compound	space group	system	measured	method	remark	result
tetragonal titanium tantalum carbide Ti4TaC4	#87	-	-	DFT-PBEsol	-	density of states within about 0.4 eV of the Fermi level 0.363 states/eV per atom
SrYBS4	P21/m	Ge substituting for B, 1 in 4	-	r²SCAN+rVV10	-	substitution energy 2.17 eV
KNaLaNbO5	P4/nmm	-	-	DFT-PBEsol	-	computed smallest direct gap 3.702 eV
rhombohedral tantalum niobium carbide TaNbC2	#160	point defect O(C) (site 2 of 8), dopant: O, 4.17%	-	DFT-r2SCAN	-	density of states within about 0.4 eV of the Fermi level 0.318 states/eV per atom
Ba2AlBiO6	Fm-3m	W substituting for Bi, 1 in 4	-	DFT-PBEsol	-	computed widest gap near the Fermi level 0.953 eV; computed gap between filled and empty levels 0.000 eV
WB4	P63/mmc	(10-10) surface, 10.2 Å film	-	r²SCAN+SOC	-	density of states within about 0.2 eV of the Fermi level 0.219 states/eV per atom
lithium niobate-type magnesium titanate	-	point defect Ge(Ti), substitution level 1/8	-	PET-OMat-S+D3(BJ) (machine-learned potential)	-	substitution energy 4.21 eV
monoclinic calcium magnesium nickel oxide CaMgNi3O8	#8	-	-	vdW-DF-cx	doubtful: it includes the strain energy of another functional's geometry	energy of mixing from Ca2Ni3O8 and Mg2Ni3O8 in the C2/m structure 13.77 meV/atom
monoclinic In2GeSiO7	#8	-	-	DFT-HSE06	-	computed widest gap near the Fermi level 4.290 eV; computed gap between filled and empty levels 4.290 eV
orthorhombic intermetallic In2Al	#70	-	-	DFT-PBEsol	-	formation energy 0.08 eV/atom
monoclinic hafnium titanium carbide Hf7TiC8	#12	point defect Nb(Hf) (site 4 of 4), substitution level 1/14	-	DFT-PBEsol	-	density of states within about 0.4 eV of the Fermi level 0.164 states/eV per atom
tetragonal cadmium germanium nitride (110) surface	#122	6.9 Å thick film	-	PET-OMat-S (machine-learned potential)	-	surface energy 1.36 J/m2
orthorhombic copper germanium sulfide	#43	point defect Se(S) (site 1 of 3), substitution level 1/12	undoped Cu2GeS3 (Cc): band gap = 1.59 eV (exciton photoluminescence)	GW (G0W0 from r²SCAN)	-	computed widest gap near the Fermi level 0.418 eV; computed gap between filled and empty levels 0.418 eV
CuZnP2O7	C2/c	-	-	DFT-HSE06	-	net magnetic moment 0.09 μB/atom
La4SbSe3	Pmmm	Cl substituting for Se (site 2 of 2), 1 in 12	-	TM	doubtful: it includes the strain energy of another functional's geometry	substitution energy 0.72 eV
orthorhombic In4PAsBi2	#38	-	-	PET-OMAD-S (machine-learned potential)	-	volume 31.9 Å³/atom
RhCo2Pt	I-4m2	(100) surface, 3.7 Å film	-	DFT-r2SCAN	-	net magnetic moment 1.49 μB/atom
monoclinic indium gallium aluminum antimonide In4Ga3AlSb8	#8	point defect Cd(Ga) (site 2 of 3), substitution level 1/6	-	DFT-HSE06	-	substitution energy 0.67 eV
monoclinic Sn6GeSi5	#6	neutral point defect Si(Sn) (site 5 of 6), 24-atom supercell	-	DFT-r2SCAN	-	density of states within about 0.4 eV of the Fermi level 0.049 states/eV per atom
tetragonal strontium iridium cobalt silicide Sr2IrCoSi2	#115	point defect Fe(Ir), substitution level 1/4	-	r²SCAN+rVV10	-	substitution energy 1.78 eV
Cu2Sb-type MnAlGe	P4/nmm	(100) surface, 3.8 Å film	-	PET-OMat-S (machine-learned potential)	-	surface energy 1.29 J/m2
monoclinic Al2Ti2GeO9	#12	neutral point defect Li(i), vs. pure elements, 56 atoms/cell	-	r²SCAN+rVV10	doubtful: the cell isn't fully relaxed	formation energy -1.51 eV
Ta4V3Rh	P4/mmm	Ti substituting for V (site 3 of 3), 1 in 12	-	DFT-r2SCAN	-	lattice constant a 4.448 Å; lattice constant c 6.344 Å; mean distance from the doped site to its 8 nearest neighbours 2.760 Å; change in volume per atom 0.636 %
tetragonal intermetallic Pd6CuBi	#123	neutral point defect Pd(Bi), 32-atom supercell	-	DFT-r2SCAN	-	mean outward shift of the defect site's first shell of neighbours -0.045 Å; largest shift of a host atom 0.063 Å